Computed values

Measurements on Rb3Ta(O2)4 (I-42m) find a highest zone-centre phonon of 831 cm⁻¹ (powder, room-temperature Raman). At the r²SCAN level, Rb3Ta(O2)4 [I-42m] (remark: without LO-TO splitting) shows a highest Γ-point phonon frequency of 901 cm⁻¹. According to r²SCAN, HfZr2Ni4Bi2Sb2 [I-42m] has a hafnium phonon band centre of 123 cm⁻¹, a zirconium phonon band centre of 181 cm⁻¹, a nickel phonon band centre of 196 cm⁻¹, a bismuth phonon band centre of 103 cm⁻¹ and an antimony phonon band centre of 146 cm⁻¹. At the r²SCAN+U level, BaCo2(AsO4)2 [R-3] shows a pressure coefficient of the highest-frequency mode of 4.8 cm-1/GPa, a γi of the highest-frequency mode of 0.29, a minimum Grüneisen coefficient of vibrational modes with wavenumbers of at least 50 cm-1 of -0.1 and a bulk modulus (K) of 55 GPa. According to r²SCAN, 6H-perovskite Ba3ZnRu2O9 has a barium phonon band centre of 99 cm⁻¹, a zinc phonon band centre of 166 cm⁻¹, a ruthenium phonon band centre of 259 cm⁻¹ and an oxygen phonon band centre of 385 cm⁻¹. At the r²SCAN+rVV10 level, AcBr3 [P6_3/m] (at a temperature of 300 K) shows a median heat-carrier MFP of 18 nm, a median velocity of the phonons responsible for heat conduction of 1.5 km/s and a median τ of heat-carrying phonons of 9.6 ps. At the r²SCAN level, Ti4GeN3 [P6_3/mmc] shows a Drude plasma energy of 4.3 eV, a vF,rms of 0.43 ×10⁶ m/s, an electron–phonon coupling-weighted log-average phonon energy ħω_log of 32 meV, a λ-weighted rms phonon frequency √⟨ω²⟩ of 41 meV, a λ⟨(ħω)²⟩ of 920 meV² and a median phonon energy weighted by α²F(ω)/ω of 30 meV. According to r²SCAN with spin–orbit coupling, Mg2C3 [C2/m] has a relaxation-time-normalized electrical conductivity of the undoped crystal along its most conductive axis at 900 K of 0.00016 ×10¹⁸ per Ω m s, a relaxation-time-normalized conductivity at 900 K (undoped, second-highest principal value) of 5.6e-05 ×10¹⁸ per Ω m s and a σ3/τ (undoped, 900 K) of 5.6e-05 ×10¹⁸ per Ω m s. According to r²SCAN, Cs2PtC2 [P-3m1] has a highest polar longitudinal optical phonon frequency of 551 cm⁻¹. According to r²SCAN with spin–orbit coupling, mobile holes (h⁺) in RbLiSO4 [P2_1/c] (remark: The holes are so heavy that they may hop rather than move in bands, which the calculation assumes) has a Seebeck coefficient S at T = 900 K and doping concentration 1e+18 cm⁻³ of 873 μV K⁻¹, a Seebeck coefficient S at T = 900 K and doping concentration 1e+19 cm⁻³ of 675 μV K⁻¹, a Seebeck coefficient S at T = 900 K and doping concentration 1e+20 cm⁻³ of 476 μV K⁻¹ and a Seebeck coefficient S at T = 900 K and doping concentration 1e+21 cm⁻³ of 278 μV K⁻¹. Measurements on Fe8N (α''-martensite, bct, I4/mmm) find a resistivity of 30 μΩ cm (film). According to GGA-PBEsol, Fe8N [I4/mmm] has an electrical resistivity along the a axis at room temperature of 34 μΩ cm and a ρ (I ∥ c) at room temperature of 25 μΩ cm. At the HSE06 with spin–orbit coupling level, mobile holes (h⁺) in MgZr4O9 [C2/m] (remark: The holes are so heavy that they may hop rather than move in bands, which the calculation assumes) shows a Seebeck coefficient S at T = 900 K and doping concentration 1e+18 cm⁻³ of 807 μV K⁻¹, a Seebeck coefficient S at T = 900 K and doping concentration 1e+19 cm⁻³ of 610 μV K⁻¹, a Seebeck coefficient S at T = 900 K and doping concentration 1e+20 cm⁻³ of 413 μV K⁻¹ and a Seebeck coefficient S at T = 900 K and doping concentration 1e+21 cm⁻³ of 236 μV K⁻¹. At the HSE level, ZnMnIn2O6 [R3] shows a high-frequency relative permittivity of 5.11, an index of refraction (n) of 2.26, a birefringence Δn of 0.064, a below-gap reflectance of 0.150 and an electronic dipole polarizability of 15.3 Å³ per formula unit.